Computed values

Task: estimate the PBEsol+DMFT result for NiIn6 (P4/mmm).
Answer: largest screened d-shell local moment in the paramagnetic phase 0.051 μ_B and largest instantaneous d-shell magnetic moment 0.947 μ_B

Q: What does DFT-HSE06 give for a MgZn2O3(110) slab (C222_1) (8.6 Å film)?
A: The theoretical Eg (direct) is 2.938 eV.
Measurements on MgZn2O3 (alloy, P63mc) find a band gap of 3.99 eV (film, optical transmission).

Q: What does DFT-PBEsol give for a TiTaNb2C3(11-20) slab (R3m) (6.2 Å film)?
A: The vacuum work function is 3.63 eV.

Task: estimate the LDA+SOC result for a Pt2Cu(001) slab (I4/mmm) (22.3 Å film).
Answer: γ_surf 2.44 J/m^2